{"compound": "2H-WSe2", "method": "OFR2", "remark": "without LO-TO splitting", "maximum zone-center phonon frequency (no LO-TO splitting) [1/cm]": 306, "experiment": "highest zone-centre phonon 310 cm⁻¹ (resonant Raman scattering)"}
{"compound": "LiH", "space_group": "Fm-3m", "method": "r2SCAN+D3", "remark": "without LO-TO splitting", "maximum zone-center phonon frequency (no LO-TO splitting) [1/cm]": 651, "experiment": "highest zone-centre phonon 590.4 cm⁻¹ (zone-centre TO phonon)"}
{"compound": "cubic BaF2", "space_group": "Fm-3m", "method": "BEEF-vdW", "remark": "without LO-TO splitting", "maximum zone-center phonon frequency (no LO-TO splitting) [1/cm]": 227, "experiment": "highest zone-centre phonon 240.9 cm⁻¹ (fluorite, single crystal, 300 K, Raman spectroscopy)"}
{"compound": "scheelite CaWO4", "method": "r2SCANh", "remark": "without LO-TO splitting", "maximum zone-center phonon frequency (no LO-TO splitting) [1/cm]": 943, "experiment": "highest zone-centre phonon 911 cm⁻¹ (room-temperature Raman scattering)"}
{"compound": "anosovite-type Ta3N5", "method": "PBEsol, harmonic, on the crystal relaxed again in that", "remark": "without LO-TO splitting", "maximum zone-center phonon frequency (no LO-TO splitting) [1/cm]": 884, "experiment": "Ta3N5 (orthorhombic Ta3N5, Cmcm): highest zone-centre phonon 910 cm⁻¹ (film, 300 K, Raman spectroscopy)"}
{"compound": "zircon LuVO4", "method": "vdW-DF-cx", "remark": "without LO-TO splitting", "maximum zone-center phonon frequency (no LO-TO splitting) [1/cm]": 904, "experiment": "highest zone-centre phonon 901 cm⁻¹ (Raman)"}
{"compound": "chalcopyrite CuFeS2", "method": "PBE+U", "remark": "without LO-TO splitting", "maximum zone-center phonon frequency (no LO-TO splitting) [1/cm]": 317}
{"compound": "scheelite-type BaWO4", "space_group": "I41/a", "method": "r2SCAN+D3", "remark": "without LO-TO splitting", "maximum zone-center phonon frequency (no LO-TO splitting) [1/cm]": 940, "experiment": "highest zone-centre phonon 925 cm⁻¹ (spontaneous Raman)"}